DFT results

PBEsol run on InP finished: G_H = 32.27 GPa, Young's modulus E in the Hill approximation = 83.45 GPa, C11 = 94.87 GPa, C12 = 53.21 GPa, C44 = 43.29 GPa; vs experiment: shear modulus 34 GPa, Young's modulus 95 GPa (polycrystal), C11 101.1 GPa (298 K), C12 56.1 GPa (298 K), C44 46 GPa
MACE-MPA-0 (machine-learned potential) run on Cr3NbN4 in P4/mmm finished: G_H = 53.48 GPa, Young's modulus E in the Hill approximation = 145.2 GPa, C11 = 271.2 GPa, C12 = 218.4 GPa, C13 = 70.45 GPa, C33 = 289.1 GPa